{"compound": "LaSe2", "space_group": "P21/c, monoclinic", "method": "HSE06", "computed energy band gap [eV]": 0.67, "experimental value": "LaSe2 (P21/c): band gap = 1.06 eV (film, optical transmission)"}
{"compound": "SiI2", "space_group": "Pnma, orthorhombic", "system": "(001) surface plane", "method": "r2SCAN+rVV10", "surface energy [J/m²]": 0.11}
{"compound": "CsCl-type NiGa", "system": "(110) surface plane, spin-paired calculation", "method": "r²SCAN", "electron work function [eV]": 4.83}
{"compound": "MnTiO4", "space_group": "P2/c, monoclinic", "method": "r2SCAN+U", "heat of formation [eV per atom]": -2.54}
{"compound": "Ga2TiSe4", "space_group": "P3m1", "system": "(10-13) surface", "method": "r²SCAN", "remark": "may be polar", "surface energy [J/m²]": 0.56}
{"compound": "Na2Ag2GaAl3O8", "space_group": "P1, triclinic", "method": "HSE06", "net spin moment [μ_B/atom]": 0.00}
{"compound": "Sc15HfO24", "space_group": "R-3, rhombohedral", "method": "r²SCAN", "average volume per atom [Å³/atom]": 12.0}
{"compound": "Pb4ScNb3O13", "space_group": "R3m, rhombohedral", "method": "r²SCAN", "density [g/cm³]": 7.48, "formation energy ΔE_cp relative to the most competing phases [meV/atom]": 7, "E_coh [eV per atom]": 5.87}
{"compound": "HgZnSi2As4", "space_group": "I-4", "system": "(102) surface", "method": "r²SCAN", "surface energy [J/m²]": 0.66}
{"compound": "LiNbO3-type MgTiO3", "space_group": "R3c, rhombohedral", "method": "GW (G₀W₀@r2SCAN)", "computed energy band gap [eV]": 5.67, "experimental value": "MgTiO3 (geikielite, R-3): band gap = 3.7 eV"}
{"compound": "LiSr8Co14RuO32", "space_group": "Pm", "method": "HSEsol", "density [g/cm³]": 5.92, "formation energy ΔE_cp relative to the most competing phases [meV/atom]": 82}
{"compound": "Sr7BeMn16F48", "space_group": "Cm, monoclinic", "method": "HSE06", "computed energy band gap [eV]": 4.62}
{"compound": "Rb2CaH4", "space_group": "I4/mmm, tetragonal", "method": "r²SCAN", "net spin moment [μ_B/atom]": 0.00}
{"compound": "Sc16Ni15", "space_group": "Pm, monoclinic", "system": "spin-paired calculation", "method": "r²SCAN", "heat of formation [eV per atom]": -0.42}
{"compound": "CuIn8Al7O24", "space_group": "P-6m2, hexagonal", "method": "r2SCANh", "average volume per atom [Å³/atom]": 10.8}
{"compound": "Fe5O6", "space_group": "P1", "method": "r2SCAN+U+rVV10", "heat of formation [eV per atom]": -1.50}
{"compound": "Rh7Au5Be10", "space_group": "Amm2, orthorhombic", "system": "(001) surface plane", "method": "r²SCAN", "remark": "on the first side of (001), next to Au", "E_a(H2(g) dissociative adsorption, r2SCAN) [eV]": 0.6, "adsorption energy ΔE_ads of H2 dissociated into neighboring fragments, calculated with r2SCAN [eV]": 0.13, "E_TS for H2 dissociation in r2SCAN [eV]": 0.60}
{"compound": "NaTh2S3", "space_group": "R-3m, rhombohedral", "method": "r²SCAN", "computed energy band gap [eV]": 0.00}
{"compound": "MgPdWO6", "space_group": "P312, trigonal", "system": "(0001) surface plane", "method": "r²SCAN", "remark": "may be polar", "surface energy [J/m²]": 1.45}
{"compound": "Y2Zr6N9", "space_group": "P-31m, trigonal", "method": "r²SCAN", "density [g/cm³]": 6.25, "formation energy ΔE_cp relative to the most competing phases [meV/atom]": 48, "E_coh [eV per atom]": 6.91, "density of states at the Fermi level [per eV per atom]": 0.23}
{"compound": "LiCa2IBr2ClF", "space_group": "P-1, triclinic", "method": "HSE06", "computed minimum direct band gap [eV]": 5.82}
{"compound": "Mg7Mn5Fe5Ge6O32", "space_group": "P-1, triclinic", "method": "r2SCAN+U", "heat of formation [eV per atom]": -2.19}
{"compound": "TeO2", "space_group": "P2/c", "method": "r2SCAN+rVV10", "net spin moment [μ_B/atom]": 0.00}
{"compound": "NaTi2Ta2N5", "space_group": "C2/m, monoclinic", "system": "(001) surface plane", "method": "PBEsol", "electron work function [eV]": 1.70}